r2SCAN gives ReNiIr in Ama2, no. 40 a volume of 13 Å³/atom.
PBE gives Cs₄Pb₄Sn₅ in I4, no. 79 (without spin polarization) a volume of 50 Å³/atom.
r2SCAN gives Na₂Fe₂SeS₃ in P2₁, no. 4 a volume of 24 Å³/atom.
r2SCANh predicts that wulfenite (PbMoO₄) has a volume of 15 Å³/atom. Measurements on it find a volume of 14.90 Å³/atom (diffraction).
r2SCAN+rVV10 gives LiTm(TeO3)2 in R3 a volume of 16 Å³/atom.
r2SCAN gives LuFe₂Ge₂ in I4/mmm, no. 139 a volume of 16 Å³/atom.
r2SCAN gives Ca₃OsH₆ in Cmc2₁, no. 36 a volume of 14 Å³/atom.
r2SCAN gives VRh₃ in Pm-3m, no. 221 a volume of 13 Å³/atom. Measurements on VRh3 (Pm-3m) find a volume of 13.66 Å³/atom (diffraction).
r2SCAN+rVV10 gives Ca₂AuO₂Cl in R-3m, no. 166 a volume of 19 Å³/atom.
r2SCAN gives Cs3CeF6 in Fm-3m a volume of 26 Å³/atom. In the lab, it shows a volume of 24.48 Å³/atom (diffraction).
r2SCAN gives PtGaAl in P4/mbm, no. 127 a volume of 17 Å³/atom.
r2SCAN gives AgCuF₃ in I4/mcm, no. 140 a volume of 12 Å³/atom.
r2SCAN+rVV10 predicts that CsAgFeF₆ in P4₁, no. 76 has a volume of 17 Å³/atom. In the lab, CsAgFeF6 (Pnma) shows a volume of 16.27 Å³/atom (diffraction).
PBE gives NbWSi in Pnma, no. 62 a volume of 16 Å³/atom.
r2SCAN gives SrCaMnSb₂ in Cc, no. 9 a volume of 31 Å³/atom.
r2SCAN+rVV10 predicts that MgMn₄Ni₅ in Cmmm, no. 65 has a volume of 12 Å³/atom.
r2SCAN+rVV10 gives Ca₂ThI₆ in P3m1, no. 156 a volume of 39 Å³/atom.
PBE predicts that Ba₂SiO₄ in Cmc2₁, no. 36 has a volume of 18 Å³/atom. When Ba2SiO4 (Pnma) is measured, the volume is 15.84 Å³/atom (diffraction).
HSE06 gives cubic double perovskite Cs₂NaBiF₆ a volume of 20 Å³/atom. Experiment gives it a volume of 19.40 Å³/atom (diffraction).
PBE gives FeBe₃ in P6₃/mmc, no. 194 a volume of 8 Å³/atom.
r2SCAN+rVV10 predicts that In₂Se₂S in R-3m, no. 166 has a volume of 24 Å³/atom.
r2SCAN gives LaMnGa₃ in I4mm, no. 107 a volume of 20 Å³/atom.
r2SCAN+U predicts that BeFe₂(TeO₃)₄ in I-42d, no. 122 has a volume of 15 Å³/atom.
r2SCANh predicts that Li₅Lu₅Mg₂O₁₂ in P4₂/nmc, no. 137 has a volume of 11 Å³/atom.